Calculated properties

In experiments on bulk Ge2SSe (alloy, Pnma), the band gap is 1.28 eV (optical absorption). A (010) slab of Ge2SSe [Cm] (9.6 Å slab) was studied in DFT-PBEsol, where its calculated band gap equals 0.55 eV.
Within DFT-PBEsol, the (100) surface of PtNi3 [C2/m] (8.5 Å film) is found to have a calculated band gap of 0.00 eV.
Within hybrid DFT (HSE06), a film with its surfaces parallel to the (10-10) planes of strontium (about 11 Å thick, with barium in place of the outermost strontium) is found to have a calculated band gap of 0.00 eV.
Within HSE06@PBE, GeN4O2Si2Zr [P1] is found to have a calculated band gap of 4.80 eV.
Measurements on ZnS (F-43m) find a band gap of 3.6 eV (sphalerite, at Γ). sphalerite (zinc(II) sulfide) was studied in hybrid DFT (HSE06), where its calculated band gap equals 3.24 eV.
A (010) slab of GeNiPdSi [P21/m] (5.2 Å slab) was studied in DFT-PBEsol, where its calculated band gap equals 0.00 eV.
Experiment gives bulk WP2 (Cmc21) a band gap of 0 eV (a metal, no gap). The (100) surface of WP2 [C2/m] (14.8 Å film) was studied in AM05, where its calculated band gap equals 0.00 eV.
Experiment gives Li3Bi (Fm-3m) a band gap of 0.7 eV (thermal gap). trilithium bismuthide [Immm] was studied in revPBE, where its calculated band gap equals 0.39 eV.
Within LDA (VWN), a film with its surfaces parallel to the (0001) planes of Ir2Ni (≈13-Å-thick layer, film plane {111} in the underlying cubic frame, outermost Ir exchanged for Pd) is found to have a calculated band gap of 0.00 eV.
Within DFT-PBEsol, lead(II) metasilicate [Pm-3m] (remark: doubtful) is found to have a calculated band gap of 1.50 eV.
Within rev-vdW-DF2, a (100) slab of Co2Si2Zr [I4/mmm] (7.4 Å slab) is found to have a calculated band gap of 0.00 eV.
Measurements on TiO2 (P42/mnm) find a band gap of 3.03 eV (rutile, bulk). rutile (titanium(IV) oxide) was studied in hybrid DFT (HSE06), where its calculated band gap equals 3.26 eV.
Measurements on bulk SnS2 (4-layer polytype, P63mc) find a band gap of 2.22 eV (optical absorption). Within PBE+D3(BJ), a sheet of 4H-SnS2 [P63mc] (1 layer) is found to have a calculated band gap of 1.57 eV.
Measurements on Cd0.25Zn0.75S (alloy, P63mc) find a band gap of 3.2 eV (film, optical absorption). CdS4Zn3 [P-43m] was studied in HSE06@PBE, where its calculated band gap equals 2.95 eV.
Within DFT-PBEsol, Ga2LiRu [Fm-3m] is found to have a calculated band gap of 0.00 eV.
Within DFT (r2SCAN), AsBi3Fe4V4 [P-43m] is found to have a calculated band gap of 0.53 eV.